DFT results

PET-MAD-S 1.6 (machine-learned potential) run on As2 Ga3 P1(100) in Imm2, #44, slab thickness = 6.0 Å finished: E_surf = 0.78 J m⁻²
PBE run on LuTaO4 in P2/c, (001) surface, 7.9 Å film finished: calculated Eg = 3.23 eV
r²SCAN run on calcium fluoride(010) in Pmc21, #26, slab thickness = 16.7 Å finished: calculated Eg = 6.46 eV; vs measured: bulk CaF2 (Fm-3m): optical gap 11.11 eV (single crystal, synchrotron normal-incidence reflectance)
r²SCAN run on Fe1 Ni1(11-20) in P-6m2, #187, slab thickness = 7.4 Å finished: magnetization M = 1.81 μB per atom
PBEsol run on fluorite-type cobalt disilicide(111) in Fm-3m, #225, slab thickness = 15.3 Å finished: DOS within ~0.2 eV of EF = 0.457 states/eV per atom
PBE run on iron mononitride, (110) surface slab, around 9 angstroms thick, outermost iron swapped out for aluminum finished: DOS within ~0.2 eV of EF = 0.409 states/eV per atom
HSE03 run on Al2 N3 Sc1 in P-3m1, #164, O_N center (next to 1 Al and 4 Sc), 1 of 18 replaced (remark: doubtful) finished: total spin magnetic moment of the cell = 0.000 μ_B, largest single-site spin moment (m_max) = 0.000 μ_B
PBE run on tungsten, (001) surface slab, around 14 angstroms thick, outermost tungsten swapped out for gold finished: work function φ = 4.81 eV